crystal & symmetry & system & functional & remark & result & measured \\
\hline
C15 ZrNi$_2$ & - & - & PBEsol & - & atomic volume 13.5 Å³/atom & volume 13.78 Å³/atom (diffraction) \\
VSnS4 & P-3m1 & - & PBE & doubtful & density of states within about 0.2 eV of the Fermi energy 0.317 states/eV per atom; degree of spin polarisation around E$_F$ 88.88 % & - \\
BiSbSe$_3$ & Cm & at 3 GPa & PET-OMat-S+D3(BJ) (machine-learned potential) & - & atomic volume 24.9 Å³/atom & - \\
Ta$_2$WCrP$_4$ & P3m1 & - & SevenNet-l3i5 (machine-learned potential) & - & lowest ω$_{opt}$(Γ) (< 0 if imaginary) 83.30 cm-1 & - \\
low quartz (SiO$_2$) & - & +1% biaxial strain in the (0001) plane & r2SCAN & - & calculated direct band gap 6.479 eV & unstrained SiO2 (P42/mnm): optical gap 8.75 eV (single crystal, 290 K, optical absorption threshold) \\
Na2PNO6 & Pm & - & PBEsol & - & enthalpy of formation -1.49 eV/atom & - \\
ordered Ga$_{0.5}$Al$_{0.5}$Sb & P$\bar{4}$m2 & +3% uniaxial strain along [110] & LDA & without LO-TO splitting & highest phonon wavenumber at q = 0 (without LO–TO splitting) 328 cm-1 & - \\
TiNbCrN$_3$ & Imm2 & - & PBE & - & enthalpy of formation -1.05 eV/atom & - \\
SiGeO4 & Cmmm & - & LDA & - & calculated energy gap 2.63 eV & - \\
ordered InSe$_{0.5}$S$_{0.5}$ & Pmn2$_1$ & - & LDA & doubtful: it relaxed to a cell whose proportions differ from the given one's by over 8% & enthalpy of formation -0.56 eV/atom & - \\
SrIr$_2$ & Fd$\bar{3}$m & +1% biaxial strain in the (001) plane & SCAN & - & density of states within about 0.2 eV of the Fermi energy 1.032 states/eV per atom & - \\
Se & Pm-3m & - & LAK & - & density of states within about 0.2 eV of the Fermi energy 0.448 states/eV per atom & - \\